DFT results

## LuAgPb (space group P63mc)
PET-OMat-S (machine-learned potential) results
remark: without LO-TO splitting
ω$_{max}$(Γ): 141 cm-1

## VPtGa (space group P6$_3$/mmc, #194)
PET-OMat-S (machine-learned potential) results
remark: not the ground state; without LO-TO splitting
ω$_{max}$(Γ): 225 cm-1

## HgMg$_3$Se$_3$Te (space group P3m1, #156)
DFT-PBEsol results
remark: without LO-TO splitting
ω$_{max}$(Γ): 284 cm-1

## GaB$_2$P$_2$Sb (space group P3m1, #156)
PET-OMAD-S (machine-learned potential) results
remark: without LO-TO splitting
ω$_{max}$(Γ): 718 cm-1

## Ta3Mo5 (space group P4/mmm)
HSE12s results
remark: without LO-TO splitting
ω$_{max}$(Γ): 291 cm-1

## CrPt$_2$ (space group Immm, #71)
SevenNet-0 (machine-learned potential) results
remark: not the ground state; doubtful: it relaxed to a cell whose proportions differ from the given one's by over 8%; without LO-TO splitting
ω$_{max}$(Γ): 191 cm-1

## V5MoC4 (space group P4/m)
SevenNet-l3i5 (machine-learned potential) results
remark: without LO-TO splitting
ω$_{max}$(Γ): 647 cm-1

## FePt$_7$Si$_2$ (space group I4/mmm, #139)
MACE-MPA-0 (machine-learned potential) results
remark: without LO-TO splitting
ω$_{max}$(Γ): 377 cm-1

## In7NP6 (space group R3m)
MACE-MPA-0 (machine-learned potential) results
remark: without LO-TO splitting
ω$_{max}$(Γ): 513 cm-1

## Nb$_2$SSe$_3$ (space group P3m1, #156)
rev-vdW-DF2 results
remark: without LO-TO splitting
ω$_{max}$(Γ): 356 cm-1

## TiTe$_2$, nanosheet
DFT-PBEsol results
remark: without LO-TO splitting
ω$_{max}$(Γ): 277 cm-1

## AlB$_6$As$_7$ (space group R3, #146)
GFN1-xTB (tight binding) results
remark: without LO-TO splitting
ω$_{max}$(Γ): 668 cm-1

## Ru$_3$Mo$_4$ (space group I4/mmm, #139)
MACE-MPA-0 (machine-learned potential) results
remark: doubtful: it relaxed to a cell whose proportions differ from the given one's by over 8%; without LO-TO splitting
ω$_{max}$(Γ): 219 cm-1

## Sr$_2$BiSbO$_6$ (space group C2/m, #12)
SevenNet-l3i5 (machine-learned potential) results
remark: without LO-TO splitting
ω$_{max}$(Γ): 658 cm-1

## C6H16ClIN2Zn (space group C2/c)
rVV10 results
remark: without LO-TO splitting
ω$_{max}$(Γ): 3065 cm-1

## Ni$_5$GaP (space group P4/mmm, #123)
DFT-PBEsol results
remark: without LO-TO splitting
ω$_{max}$(Γ): 408 cm-1

## Mn3Zn (space group R-3m)
PET-OMat-S (machine-learned potential) results
remark: without LO-TO splitting
ω$_{max}$(Γ): 229 cm-1

## GaAl$_2$Te$_3$ (space group C2/m, #12)
SevenNet-0+D3(BJ) (machine-learned potential) results
remark: without LO-TO splitting
ω$_{max}$(Γ): 362 cm-1

## RuRhCo$_2$Al$_4$ (space group I4/mmm, #139)
SevenNet-l3i5 (machine-learned potential) results
remark: without LO-TO splitting
ω$_{max}$(Γ): 346 cm-1

## In$_4$GaP$_5$ (space group I-4, #82)
DFT (LDA) results
remark: without LO-TO splitting
ω$_{max}$(Γ): 361 cm-1

## Zr$_2$NbNi$_4$Si$_4$ (space group Imm2, #44)
MACE-MPA-0 (machine-learned potential) results
remark: without LO-TO splitting
ω$_{max}$(Γ): 377 cm-1

## Zr$_2$Co$_2$Cu (space group C2/c, #15)
PET-OMat-S (machine-learned potential) results
remark: without LO-TO splitting
ω$_{max}$(Γ): 268 cm-1

## TlPbBr$_3$ (space group I4/mcm, #140)
PET-OMAD-S (machine-learned potential) results
remark: without LO-TO splitting
ω$_{max}$(Γ): 160 cm-1

## Sb2As2Se3Te3 (space group R3m)
MACE-MPA-0+D3(BJ) (machine-learned potential) results
remark: without LO-TO splitting
ω$_{max}$(Γ): 201 cm-1

## CdGaSbS (space group R3m, #160)
SevenNet-l3i5+D3(BJ) (machine-learned potential) results
remark: without LO-TO splitting
ω$_{max}$(Γ): 274 cm-1

## PdSnF$_6$ (space group R-3m, #166)
N12 results
remark: without LO-TO splitting
ω$_{max}$(Γ): 557 cm-1

## GeBi$_2$Te$_4$ (space group I-4m2, #119)
PET-OMAD-S (machine-learned potential) results
remark: without LO-TO splitting
ω$_{max}$(Γ): 109 cm-1
lab value: GeBi2Te4 (R-3m): highest zone-centre phonon 159.8 cm⁻¹ (single crystal, 4 K, Raman scattering)

## Pb$_5$Si$_8$C (space group R3m, #160)
SevenNet-0 (machine-learned potential) results
remark: without LO-TO splitting
ω$_{max}$(Γ): 668 cm-1

## Cs$_2$K$_2$HgSb$_2$ (space group R-3m, #166)
DFT (LDA) results
remark: without LO-TO splitting
ω$_{max}$(Γ): 216 cm-1

## La$_2$NiPdZn (space group Imm2, #44)
DFT-HSE06 results
remark: without LO-TO splitting
ω$_{max}$(Γ): 158 cm-1

## PbZn$_2$O$_3$ (space group Immm, #71)
SevenNet-0 (machine-learned potential) results
remark: without LO-TO splitting
ω$_{max}$(Γ): 476 cm-1

## ThCr2Si2-type BaPd$_2$As$_2$ (space group I4/mmm, #139), P = 3 GPa
DFT-PBEsol results
remark: without LO-TO splitting
ω$_{max}$(Γ): 193 cm-1